Benchmark for CH8BN (Pnma)

### Volume
| source | value | notes |
|---|---|---|
| expt. | 8.16 Å³/atom | 150 K, diffraction |
| r²SCAN+rVV10 | 7.61 Å³/atom | calculated |